Calculated properties

Q: What does PW91 give for the (10-10) surface of delafossite PdCoO2 (R-3m) (6.6 Å film) (remark: doubtful: it includes the strain energy of another functional's geometry)?
A: The γ_surf is 1.94 J/m².

Q: What does r²SCAN give for the (001) surface of tetragonal CsO2 (I4/mmm) (7.1 Å film) (remark: doubtful: it includes the strain energy of another functional's geometry)?
A: The γ_surf is 0.13 J/m².

Q: What does PBE give for Cs₂TlGaCl₃F₃ (R3m)?
A: The harmonic mean of the directional hole effective masses is 1.063 m₀.

Q: What does PBE give for AlGa₂P₂As (Imm2)?
A: The unit-cell parameter a is 3.946 Å, the unit-cell parameter b is 3.947 Å and the lattice parameter c is 16.75 Å.

Task: estimate the PBEsol result for neutral Ga on the Al site in ordered Ga₀.₇₅Al₀.₂₅N (P4̄3m) (32 atoms per supercell).
Answer: avg. 1NN radial relaxation around the defect (+ outward, − inward) 0.047 Å and largest atomic shift in the host crystal 0.047 Å

Q: What does PBEsol give for the (100) facet of Rh₃Te₂ (rhodium telluride) (Cmcm) (slab thickness = 3.7 Å)?
A: The γ_surf is 0.71 J/m².

Task: estimate the PBEsol result for a P-on-Sn substitution in ordered Ge₀.₅SiSn₀.₅C (I4̄m2) (1 out of 5).
Answer: electronic density of states near the Fermi level (within about 0.4 eV) 0.137 states/eV per atom

Task: estimate the LDA result for a neutral Sc vacancy (site 3 of 3) in YSc3InN5 (Imm2) (30-atom cell, from the pure elements) (remark: doubtful: it includes the strain energy of another functional's geometry).
Answer: formation energy 9.24 eV

Q: What does PBE0@PBE give for Ga4SnO8 (C2/m)?
A: The theoretical maximum bandgap in the neighbourhood of the Fermi energy is 4.656 eV and the theoretical E_LUMO − E_HOMO is 4.656 eV.

Q: What does LAK give for Al (Fm-3m)?
A: The electronic density of states near the Fermi level (within about 0.4 eV) is 0.373 states/eV per atom.

Task: estimate the PBE result for the (100) facet of Fe-Ni compound FeNi₂ (I4/mmm) (slab thickness = 5.0 Å).
Answer: electronic density of states near the Fermi level (within about 0.2 eV) 1.353 states/eV per atom, spin polarisation in the vicinity of the Fermi level -72.95 % and maximum atom-resolved spin moment 2.904 μB

Q: What does r²SCAN give for LuYO₃ (lutetium yttrium oxide) (Cm)?
A: The maximum zone-centre phonon frequency ω_max of the modelled cell is 633.8 cm^-1.

Q: What does PBEsol give for the Ta-Fe compound TaFe (Pm3̄m)?
A: The mean atomic volume is 14.0 Å^3/atom.

Q: What does PBEsol give for the (110) facet of Mn-Co-Pd-Ni compound MnCoPdNi (Pmm2) (slab thickness = 6.4 Å)?
A: The magnetic moment per atom is 1.63 μ_B/atom.

Experimentally, Pb (phase not stated) has a band gap of 0 eV (a metal, no gap).
Task: estimate the rev-vdW-DF2 result for hcp Pb (P63/mmc).
Answer: theoretical band gap 0.00 eV

Q: What does r²SCAN give for the (100) surface of Ni2InSb (Pmn21) (5.8 Å film)?
A: The E_vac − E_F is 4.61 eV.

When CdTe (P63mc) is measured, the band gap is 1.47 eV (film, UV-Vis absorption).
Task: estimate the HSE03 result for hexagonal CdTe (P6₃mc).
Answer: theoretical band gap 1.45 eV

Task: estimate the LDA result for the (112̄0) facet of CoNi₂Si₆ (cobalt nickel silicide) (P3̄m1) (slab thickness = 3.8 Å) (remark: doubtful: it includes the strain energy of another functional's geometry).
Answer: γ_surf 1.82 J/m²

Task: estimate the revTPSS result for a neutral La vacancy in LaSbTe (P4/nmm) (24-atom simulation cell, with respect to the elemental phases) (remark: doubtful: it includes the strain energy of another functional's geometry).
Answer: formation energy 6.14 eV

Task: estimate the EAM (force field) result for a (110)-oriented β-CoAl surface (slab thickness = 22.2 Å).
Answer: γ_surf 2.84 J/m²

Q: What does MACE-MPA-0 (machine-learned potential) give for the (11-20) surface of GaAlO3 (R3c) (9.8 Å film)?
A: The γ_surf is 1.57 J/m².

Q: What does SevenNet-0 (machine-learned potential) give for LiSc₂NbO₆ (lithium scandium niobium oxide) (Pm)?
A: The mean atomic volume is 14.2 Å^3/atom.

Experiment gives Zr (α (hcp), P63/mmc) a mean surface energy of 1.9 J/m².
Task: estimate the PBE result for a (0001)-oriented alpha-Zr surface (P6₃/mmc) (slab thickness = 15.5 Å).
Answer: γ_surf 1.61 J/m²

Q: What does LDA give for a two-dimensional crystal of In₂SSe₂ (Cm) (2 ML) (remark: doubtful)?
A: The conduction band minimum below the vacuum level is 5.80 eV.

Q: What does PBE give for Hf3Ru2 (P-3)?
A: The unit-cell parameter a is 6.951 Å and the lattice parameter c is 4.753 Å.

Task: estimate the PBE result for the Ti-Nb-Al compound Ti₄Nb₃Al₉ (P4/mmm).
Answer: electronic density of states near the Fermi level (within about 0.4 eV) 0.625 states/eV per atom

Q: What does PBEsol give for a (111) slab of Ni (with a thickness of about 10 Å)?
A: The unit-cell parameter a is 2.451 Å, the mean nearest-neighbor separation is 2.435 Å and the thickness d from the bottommost to the topmost atom is 7.953 Å.

Q: What does PBE give for the (112̄0) facet of Co-Cu compound CoCu (P6̄m2) (slab thickness = 6.1 Å)?
A: The E_vac − E_F is 3.91 eV.

Task: estimate the PBEsol result for the (112̄0) facet of MoN (molybdenum nitride) (P6₃/mmc) (slab thickness = 4.2 Å).
Answer: γ_surf 2.69 J/m²

Task: estimate the PBE result for K₂TaBiO₆ (potassium tantalum bismuth oxide) (Fm3̄m).
Answer: unit-cell parameter a 8.250 Å

Task: estimate the PBEsol result for a neutral Pb vacancy in Pb₂TiSnO₆ (lead titanium tin oxide) (I4mm) (30 atoms per supercell).
Answer: avg. 1NN radial relaxation around the defect (+ outward, − inward) 0.075 Å and largest atomic shift in the host crystal 0.160 Å

Task: estimate the PBEsol result for the (0001) facet of Co-Ga compound Co₃Ga (P6₃/mmc) (slab thickness = 8.1 Å).
Answer: E_vac − E_F 4.93 eV